Computed values

* L12 Pt3In [Pm-3m]: DFT-PBEsol electronic DOS in a window of about ±0.2 eV centered on the Fermi energy 0.745 states/eV per atom, mean Fermi velocity ⟨vF⟩ 3.981 10⁵ m/s
* Ti3Mg2 [R-3m, no. 166], -2.4% biaxial strain in the (0001) plane: r²SCAN+D3(BJ) magnetic moment 0.41 μB per atom
* NbPtGe [P63mc, no. 186]: DFT-PBEsol (remark: doubtful) intrinsic resistivity at 300 K 137.2 μΩ-cm [experimental value: NbPtGe (Pnma): resistivity 195 μΩ cm (polycrystal, 300 K, four-probe)]
* WMo3N4 [P3m1]: hybrid DFT (HSE06) enthalpy of formation 0.00 eV atom⁻¹